Simulation summary

Q: What does CHGNet 0.3.0 (machine-learned potential) give for CuMnAs [P4/nmm] (-2% biaxial strain in the (001) plane) (remark: not the ground state; without LO-TO splitting)?
A: The ω_max(Γ) is 198 cm⁻¹.

Task: estimate the r2SCAN+D4 result for Cd3F8Mg [Immm] (remark: without LO-TO splitting).
Answer: ω_max(Γ) 494 cm⁻¹

Task: estimate the GGA-PBEsol result for As2CoLaNi [I-4m2] ([001] axis strained by -3%, remaining dimensions unchanged) (remark: without LO-TO splitting).
Answer: ω_max(Γ) 264 cm⁻¹

Q: What does r²SCAN give for orthorhombic barium silicide [Pnma] (biaxially strained by +1.6% in the (010) plane) (remark: without LO-TO splitting)?
A: The ω_max(Γ) is 502 cm⁻¹.
Measurements on BaSi2 (orthorhombic, Pnma) find a highest zone-centre phonon of 486 cm⁻¹ (film, Raman microscopy).